Computed values

As measured, SrCl2 (Fm-3m) has a volume of 28.30 Å³/atom (diffraction).
Task: estimate the rVV10 result for fluorite-type SrCl2 (space group Fm-3m).
Answer: V/N 28 Å³ per atom

Q: What does MACE-MPA-0 (machine-learned potential) give for CsBiO2 (space group C2/c)?
A: The V/N is 26 Å³ per atom.

Task: estimate the r2SCAN meta-GGA result for Rb2CaThO4 (space group P2/m) (+2.4% biaxial strain in the (010) plane).
Answer: V/N 19 Å³ per atom

Q: What does DFT (PBEsol) give for TiGe2O6 (space group P-31m)?
A: The V/N is 10 Å³ per atom.

Task: estimate the rev-vdW-DF2 result for In2Al2P3As (space group Fmm2).
Answer: V/N 24 Å³ per atom

Task: estimate the DFT (PBEsol) result for TaNb5AsSb5 (space group Imm2).
Answer: V/N 20 Å³ per atom

Task: estimate the DFT (PBEsol) result for La2CuAuZn4Sn2 (space group Amm2).
Answer: V/N 21 Å³ per atom

Task: estimate the rVV10 result for Bi2S2Se (space group R-3m).
Answer: V/N 28 Å³ per atom

Task: estimate the PET-MAD-S 1.6+D3(BJ) (machine-learned potential) result for Be2Zn2Se3S (space group Cm).
Answer: V/N 19 Å³ per atom

Task: estimate the OFR2 result for BaPbTi2O6 (space group P4mm).
Answer: V/N 12 Å³ per atom

Q: What does HSE06 hybrid DFT give for Y3GeTeSe (space group C2)?
A: The V/N is 26 Å³ per atom.

Task: estimate the PBEsol+D3(BJ) result for BaCaOS (space group P6_3mc).
Answer: V/N 25 Å³ per atom